DFT results

In experiments on PbTiO3 (I4/m), the volume is 14.65 Å³/atom (293 K, diffraction). r²SCANh predicts that pre-perovskite PbTiO3 in I4/m has a volume of 14.6 Å³ per atom.
Experiment gives PdSbTe (P213) a volume of 23.27 Å³/atom (diffraction). r²SCAN+rVV10 predicts that PdSbTe in P213 has a volume of 23.7 Å³ per atom.
DFT-r2SCAN predicts that In2Pt3S2 in R-3m has a volume of 19.4 Å³ per atom.
When Ni3V2O8 (Cmce) is measured, the volume is 10.65 Å³/atom (diffraction). r²SCAN+U predicts that kagome-staircase nickel orthovanadate has a volume of 10.7 Å³ per atom.
DFT-r2SCAN gives Bi2Hf2KNi2Sb in P3m1 a volume of 24.8 Å³ per atom.
DFT-r2SCAN gives H12Li3MgPt2 in P-4m2 a volume of 8.1 Å³ per atom.
DFT-r2SCAN predicts that NaPb2LaSnSe5 in Cm has a volume of 29.0 Å³ per atom.
DFT-r2SCAN gives CsSb2Se4 in C2/m a volume of 38.5 Å³ per atom.
r²SCAN+rVV10 gives Cl20S24Sn17Te7 in P1 a volume of 28.4 Å³ per atom.
DFT-HSE06 predicts that InPSi8 in R3m has a volume of 21.1 Å³ per atom.
r²SCAN+rVV10 gives CsGeMgRbTe4 in C2 a volume of 39.6 Å³ per atom.
When K2O3Sn2 (R-3m) is measured, the volume is 21.28 Å³/atom (diffraction). r²SCAN+rVV10 predicts that K2O3Sn2 in I213 has a volume of 20.2 Å³ per atom.